HSE06@PBE gives Ca3MgF8 [#65] (biaxially strained by -3% in the (010) plane, cell otherwise fixed) a calculated lowest direct band-gap energy E_dir of 9.059 eV.
B3LYP predicts that AgLaNb2O7 [#119] has a calculated lowest direct band-gap energy E_dir of 2.730 eV.
DFT-PBE gives GeSb2Te4 [#119] (remark: doubtful: it includes the strain energy of another functional's geometry) a ΔHf of 0.00 eV per atom. When GeSb2Te4 (phase not stated) is measured, the formation enthalpy is -92 kJ/mol.
DFT (r2SCAN) predicts that TaAsO [#14] has a ρ_calc of 9.704 g cm⁻³, a mean NN distance of 2.198 angstrom, a lattice parameter a of 6.011 angstrom, a unit cell dimension b of 5.715 angstrom, a c lattice constant of 5.490 angstrom and a lattice angle β of the conventional cell of 99.30 degrees.
PET-OMat-S (machine-learned potential) gives Sn2Si4C5Ge [Pm] a lowest zone-center optical phonon frequency (negative if imaginary) of 100.8 cm-1.
DFT-PBE predicts that an isolated sheet of SnNb2S6 has a DOS within ~0.2 eV of EF of 0.210 states/eV per atom.
B3LYP+SOC gives cubic GaSb (remark: doubtful: the run may have ended in a false, metastable or unconverged electronic or spin state) a calculated energy gap of 0.00 eV. As measured, it has a band gap of 0.68 eV (sphalerite, 298 K).
PET-OMat-S (machine-learned potential) gives ZrPdSi2 [Pmc21] a compression modulus of 130 GPa.
SevenNet-l3i5+D3(BJ) (machine-learned potential) predicts that In5P4As [#160] has a lowest zone-center optical phonon frequency (negative if imaginary) of 40.65 cm-1.
rev-vdW-DF2 predicts that Ga3Al3N5P [#156] has a DOS within ~0.4 eV of EF of 0.056 states/eV per atom.
DFT-PBEsol gives HfNbN2 [#164] a ΔHf of -1.63 eV per atom.
rev-vdW-DF2 predicts that ScB3N4 [#12] has a ρ_calc of 3.178 g cm⁻³, a mean NN distance of 1.534 angstrom, a lattice parameter a of 11.38 angstrom, a unit cell dimension b of 2.578 angstrom, a c lattice constant of 9.882 angstrom and a lattice angle β of the conventional cell of 105.9 degrees.
r2SCAN+D3(BJ) gives SrBaTi2O6 [#123] a CBM effective mass of 0.62 mₑ.
DFT (r2SCAN) gives Si5C3Ge2 [#119] (uniaxial strain ε = +3.6% along [001]) a DOS within ~0.2 eV of EF of 0.216 states/eV per atom.
DFT-PBE predicts that MoNbVSi6 [#3] has a calculated energy gap of 0.00 eV.
DFT-PBE gives BiNbO4 [#119] a lattice parameter a of 3.991 angstrom, a c lattice constant of 12.12 angstrom, a ρ_calc of 6.294 g cm⁻³, a mean NN distance of 2.052 angstrom, a minimum first-shell distance around O of 2.014 angstrom and a longest O–X distance (X = first-shell neighbor) of 2.239 angstrom. Measurements on BiNbO4 (phase not stated) find a density of 7.297 g/cm³ (from XRD lattice parameters).
DFT-PBEsol predicts that BaCd2S3 [Cmmm] (on the lattice of SrCd2S3) has a mean NN distance of 2.582 angstrom and a ⟨dNN⟩ (Ba site, 8-fold coordination) of 3.201 angstrom.
rVV10 gives Ge2Sc2Te5 [#164] a calculated lowest direct band-gap energy E_dir of 0.851 eV.
r2SCAN0 predicts that YbO [Fm-3m] has a calculated lowest direct band-gap energy E_dir of 1.554 eV. Experimentally, YbO (Fm-3m) has a band gap of 0.25 eV (film, optical absorption).
PW91 gives SiC [#194] a DOS within ~0.2 eV of EF of 0.125 states/eV per atom and a total-energy difference E − E_P3m1 of 828.9 meV per atom.
DFT (r2SCAN) predicts that ThMoB4 [#65] has a lattice parameter a of 7.492 angstrom, a unit cell dimension b of 9.624 angstrom, a c lattice constant of 3.787 angstrom, a ρ_calc of 9.031 g cm⁻³ and a mean NN distance of 2.057 angstrom. Experiment gives ThMoB4 (Cmmm) a = 7.481, b = 9.658, c = 3.771 Å (diffraction, on the paper's own axes) and a density of 9.05 g/cm³ (X-ray density, X-ray diffraction).
PBE+D3(BJ) predicts that NbWMo2S8 [Cm] (+1.2% uniaxial strain along [010]) has a longest W–X distance (X = first-shell neighbor) of 2.414 angstrom and an average lateral strain of -0.242 %.
PET-MAD-S 1.6 (machine-learned potential) predicts that K2LiVS4 [#70] (-2% biaxial strain parallel to (001)) has a mean atomic volume of 25.0 Å³/atom.
DFT-PBE predicts that LiPbLaHf3O9 [#156] has a ΔHf of -2.99 eV per atom.
DFT-PBE predicts that cristobalite-type BPO4 [#82] (uniaxial strain ε = +0.5% along [100]) has a CBM effective mass of 0.58 mₑ.
PBE+D3(BJ) gives Ca2BrI3 [P3m1] a ρ_calc of 3.987 g cm⁻³, a mean NN distance of 3.051 angstrom, a lattice parameter a of 4.387 angstrom, a c lattice constant of 13.51 angstrom and a ⟨dNN⟩ (Ca site, 6-fold coordination) of 3.067 angstrom.
GFN1-xTB (tight binding) predicts that α-Ga2O3 (uniaxial strain ε = +1% along [0001]) has an energy difference ΔE with respect to the unstrained lattice of 0.582 meV per atom and a σ_uniaxial (tensile > 0) of 1.789 GPa.
SevenNet-0 (machine-learned potential) gives InCuO [#39] a lowest zone-center optical phonon frequency (negative if imaginary) of -32.33 cm-1.
PET-MAD-S 1.6 (machine-learned potential) gives B3Al3N5P [#156] a mean atomic volume of 9.4 Å³/atom.
GFN1-xTB (tight binding) gives SnGeBi4Se8 [#12] (remark: without LO-TO splitting) a top zone-centre optical mode of 221 cm-1.
EAM (force field) gives CoNiCu [#44] a mean atomic volume of 11.3 Å³/atom.
DFT-PBE predicts that SnZnPF [P4/mmm] (remark: without LO-TO splitting) has a top zone-centre optical mode of 349 cm-1.